DFT results

HSE06 predicts that Ag1 Al2 Ba1 [R3̄m] has a calculated energy gap of 0.00 eV.

SCAN+rVV10 predicts that ZrTe5 [Cmcm] (+1.5% shear strain between [001] and [010]) has a calculated energy gap of 0.00 eV. In experiments on unstrained ZrTe5 (Cmcm), the band gap is 0.04 eV (255 K, ARPES).

HSE06 gives TaAg8 [I4/mmm] (+1.6% biaxial strain in the (001) plane, other dimensions held) a calculated energy gap of 0.00 eV.

PBEsol predicts that A15 Nb₃Pt [Pm3̄n] (-3% (110) biaxial strain, out-of-plane dimension fixed) has a calculated energy gap of 0.00 eV. As measured, unstrained Nb3Pt (A15, Pm-3n) has a band gap of 0 eV (a metal, no gap).

HSE06 predicts that Mn2MoN [P-6m2] has a calculated energy gap of 0.00 eV.

HSE06+D3 gives Sb2Se2Te [R3m] (+1.2% shear strain between [11-20] and [0001]) a calculated energy gap of 0.65 eV.

HSE06 predicts that Na1 Nb1 S2 [P6̄m2] (-3% (0001) biaxial strain, out-of-plane dimension fixed) has a calculated energy gap of 1.12 eV.

HSEsol gives δ-tungsten carbide (+1.5% (112̄0) biaxial strain, out-of-plane dimension fixed) a calculated energy gap of 0.00 eV. As measured, unstrained WC (P-6m2) has a band gap of 0 eV (a metal, no gap).

optB88-vdW predicts that Pb1 Te2 Zn1 [R3m] has a calculated energy gap of 0.70 eV.

DD-PBE0 predicts that C₂H₅N₇O₄ [P2₁/c] has a calculated energy gap of 4.69 eV.

OFR2 gives Mg1 O3 V1 [Cmcm] a calculated energy gap of 1.50 eV.

GW (G₀W₀@r2SCAN) gives Ba2OsBiO6 [R-3] a calculated energy gap of 1.87 eV.

rSCAN predicts that Hf1 Pt1 S6 Sn1 [P3̄1m] has a calculated energy gap of 1.65 eV.

HSE06 gives Sr2Ca3Ni2 [C2/m] (on the lattice of Sr2Ca3Pt2) a calculated energy gap of 0.00 eV.

HSE06 gives Bi2 Cl1 S4 Y1 [C2/m] a calculated energy gap of 2.51 eV.

r2SCAN+D4 gives carbon dioxide [Cmce] (external pressure of 4 GPa) a calculated energy gap of 7.05 eV.

PBEsol predicts that Co6 Ta1 Ti5 [Cmmm] (external pressure of 20 GPa) has a calculated energy gap of 0.00 eV.

HSE03 predicts that Au2 Co1 In1 [Pmmm] has a calculated energy gap of 0.00 eV.

PBEsol+DMFT gives Se8 V1 W3 [Pmm2] ((010) biaxial strain, ε = -1%) a calculated energy gap of 0.00 eV.

PBEsol gives Rb2CuAgHfTe4 [C222] a calculated energy gap of 1.27 eV.

B1WC gives Mg3 N4 Pb1 Sr1 [P1] (P1 configuration, 46% heteroatomic pairs) (remark: doubtful: a label or description may not fit the structure that was computed) a calculated energy gap of 1.38 eV.

PBEsol gives Ag1 Au3 In1 [P1̄] a calculated energy gap of 0.00 eV.

PBEsol predicts that Ba2CaNbS6 [C2/m] (at 1 GPa) has a calculated energy gap of 0.00 eV.

M05 gives CSe2 [Pbcn] (at 6 GPa) a calculated energy gap of 2.36 eV.